The (11-20) surface of Ca2Cu2AsSb (space group P-6m2) (4.3 Å film) was studied in HSEsol, where its calculated band gap equals 1.54 eV. The (100) surface of Al2CuPd6 (space group Fmmm) (film thickness 8.0 Å) was studied in HSE12s, where its calculated band gap equals 0.00 eV. AsCdGaS (space group R3m) was studied in AM05, where its calculated band gap equals 0.50 eV. Pb4SSeTe2 (space group C2/m) was studied in hybrid DFT (HSE06), where its calculated band gap equals 1.02 eV. The (110) surface of Ir3Se2Te4 (space group C2/m) (film thickness 11.6 Å) was studied in N12, where its calculated band gap equals 0.00 eV. Within HISS, the (100) surface of Np2Rh2In (space group P4/mbm) (3.7 Å film) is found to have a calculated band gap of 0.00 eV. The (110) surface of NbO4Sc (space group C2/m) (film thickness 3.7 Å) was studied in MS-B86bl, where its calculated band gap equals 4.36 eV. In the lab, bulk NbO4Sc (monoclinic wolframite-type, P2/c) shows a band gap of 4.8 eV (powder, UV-vis diffuse reflectance). Within DFT (LDA), the (100) surface of CaPPd2Si (space group I4mm) (film thickness 4.1 Å) is found to have a calculated band gap of 0.00 eV. The (010) surface of BrILi2 (space group Cm) (film thickness 10.8 Å) was studied in hybrid DFT (HSE06), where its calculated band gap equals 5.50 eV. AsGePZn (space group I2_12_12_1) was studied in hybrid DFT (HSE06), where its calculated band gap equals 1.68 eV. In3Mg4Pt4Zn (space group P-43m) was studied in hybrid DFT (HSE06), where its calculated band gap equals 0.00 eV. The (100) surface of WNiAl (space group Cmmm) (8.1 Å film) was studied in HISS+SOC, where its calculated band gap equals 0.00 eV. Within HSE12+SOC, the (110) surface of GaHf2Zn2 (space group Cmmm) (film thickness 12.0 Å) is found to have a calculated band gap of 0.00 eV. The (010) surface of Au5Hf (space group Cmmm) (film thickness 18.1 Å) was studied in HISS, where its calculated band gap equals 0.00 eV. RhNiCuGa (space group F-43m) was studied in DFT (r2SCAN), where its calculated band gap equals 0.00 eV. Within hybrid DFT (HSE06), CdNi3O4 (space group Pm-3n) (remark: doubtful) is found to have a calculated band gap of 1.78 eV. The (10-10) surface of Co2Y3 (space group P-3m1) (film thickness 11.9 Å) was studied in DFT (LDA), where its calculated band gap equals 0.00 eV. Within DFT (r2SCAN), the (110) surface of CoMnO4 (space group Imma) (film thickness 6.0 Å) is found to have a calculated band gap of 0.38 eV. Within DFT (r2SCAN), the (100) surface of Ag2GeSTe2 (space group Cmc2_1) (film thickness 19.5 Å) is found to have a calculated band gap of 0.54 eV. The (100) surface of La7Sr (space group Immm) (film thickness 9.2 Å) was studied in DFT (r2SCAN), where its calculated band gap equals 0.00 eV. A sheet of gamma-InSe (space group R3m) (2 layers) was studied in r²SCAN+D3(BJ), where its calculated band gap equals 1.49 eV. Measurements on InSe (gamma, layered, R3m) find an optical gap of 1.9 eV (few layers, 2 layers, photoluminescence). Within hybrid DFT (HSE06), the (010) surface of Cu2La2O5 (space group Pbam) (film thickness 15.6 Å) is found to have a calculated band gap of 0.00 eV. Within DFT-PBEsol, the (001) surface of Ag4Cu3 (space group C2/m) (film thickness 15.1 Å) is found to have a calculated band gap of 0.00 eV. Within GW (G0W0 from PBEsol), GeOs2Si (space group P2_1) is found to have a calculated band gap of 0.69 eV. CaCdV2O7 (space group C2) was studied in hybrid DFT (HSE06), where its calculated band gap equals 4.61 eV. Within optPBE-vdW, Ga2GeSr2 (space group C2/m) is found to have a calculated band gap of 0.00 eV. Within hybrid DFT (HSE06), the (001) surface of Ni5Pt2 (space group C2/m) (film thickness 17.0 Å) is found to have a calculated band gap of 0.00 eV. Within DFT (r2SCAN), B2Mg3N6Zn3 (space group I4mm) is found to have a calculated band gap of 0.22 eV. A (10-10) film of Zr2CoGa3 (about 9 Å thick (on the ordered crystal's own axes), with Al for the outermost Ga) was studied in hybrid DFT (HSE06), where its calculated band gap equals 0.00 eV. Sr2Bi2Cu2S4TeSe (space group Amm2) was studied in MN15, where its calculated band gap equals 2.93 eV. Within sX-LDA, the (100) surface of AsFrSe3 (space group P2_1) (film thickness 19.8 Å) is found to have a calculated band gap of 1.13 eV. Yb3Ag2HgGe3 (space group Amm2) was studied in TPSS (remark: 4f levels left out), where its calculated band gap equals 0.00 eV.